formula, space group, system, observed, theory, remark, calculated bandgap energy [eV]
GeSiO4, P21/c, "(010) surface, 6.6 Å film", -, HSE06@PBE, -, 4.66
antifluorite K2S, -, "(111)-oriented surface, 8.6 Å film", -, HSEsol, -, 2.87
GaScO3, "Cm, no. 8", -, -, HSE06, -, 4.76
LaBi3Sc2Al2O12, P-4, -, -, PW91, -, 1.92
tetragonal rutile SnO2, -, "(110)-oriented surface, 6.7 Å film", "bulk SnO2 (rutile, P42/mnm): band gap 3.8 eV (powder, UV-vis-NIR diffuse reflectance)", SCAN, -, 1.50
ZrS2, "P21/c, no. 14", -, "ZrS2 (C6, P-3m1): band gap 1.68 eV (indirect)", AM05, -, 0.46
GaAl2InO6, "Cm, no. 8", -, -, PBE0@PBE, -, 4.56
Ca2PbF6, "P-3m1, no. 164", -, -, PBE0@PBE, -, 6.89
LiCd, "Fd-3m, no. 227", "(311)-oriented surface, 7.8 Å film", -, PBE+D3(BJ), -, 0.00
anatase HfO2, -, "(100)-oriented surface, 6.0 Å film", HfO2 (phase not stated): band gap 6.0 eV (gate dielectric), PBE, -, 4.13
Ni2SeS, P-6m2, -, -, LDA, -, 0.00
CdCl2-type CoCl2, R-3m, "sheet, 1 layer", "CoCl2 (R-3m): band gap 3.9 eV (film, 1 layer, scanning tunnelling spectroscopy at low temperature)", r²SCAN+rVV10, -, 1.51
AuZn, R-3m, -, "AuZn (CsCl type, Pm-3m): band gap 0 eV (a metal, no gap)", r²SCAN+D4, -, 0.00
Ru3Ga, "I4/mmm, no. 139", -, -, r²SCAN, -, 0.00
In2BAs3, "Imm2, no. 44", "(100)-oriented surface, 9.8 Å film", -, RPBE, -, 0.76
tetragonal SrTiO3, "I4/mcm, no. 140", -, "band gap 3.22 eV (perovskite, single crystal, 8 K, photoluminescence)", HSE06, -, 3.47
Y2TaNbO8, "P1, no. 1", -, -, mBJ, -, 3.76
HfZrNbN3, "I4mm, no. 107", "(110)-oriented surface, 4.5 Å film", -, PBEsol, -, 0.00
CaSiGe, "R3m, no. 160", -, -, r²SCAN+D3(BJ), -, 0.00
Co3Se4, -, "(001) thin film, about 11 Å thick, with S for the outermost Se", -, r²SCAN, -, 0.00
ScCd3, -, "(0001) thin film, about 10 Å thick, with Mg for the outermost Cd", -, HSEsol, -, 0.00
InGa5AsSb5, Cm, -, -, r²SCAN, doubtful: the gap is so narrow that the bands may be crossed or inverted, 0.13
Ga2AlAsSb2, "Imm2, no. 44", "(100)-oriented surface, 4.3 Å film", -, WC, -, 0.86
MnCo2Ni, "Pmm2, no. 25", "(110)-oriented surface, 4.1 Å film", -, r²SCAN+rVV10, -, 0.00
ordered Hf0.5Zr0.5S2, "C2/m, no. 12", "2D sheet, 3 layers", -, PBE0@PBE, -, 2.60
YN, -, "(001) film, about 15 Å thick", -, PBE0@PBE, -, 1.85
Ge2SiN4, "P21/m, no. 11", "(010)-oriented surface, 6.1 Å film", -, PBEsol, -, 1.26
Ag, "Fm-3m, no. 225", "(001)-oriented surface, 18.2 Å film", "bulk Ag (Fm-3m): band gap 0 eV (a metal, no gap)", PBE, -, 0.00
RuGe2, -, "(111) film, about 14 Å thick", -, LDA, -, 0.00
PtO, P42/mmc, "(101) surface, 5.3 Å film", PtO (phase not stated): band gap 1.3 eV (anodic passive film on the metal), HSE06, -, 0.00
HfGeO4, "Ima2, no. 46", -, -, PBE0@PBE, -, 6.47
pyrite-type OsSe2, -, -, -, PW91, -, 0.00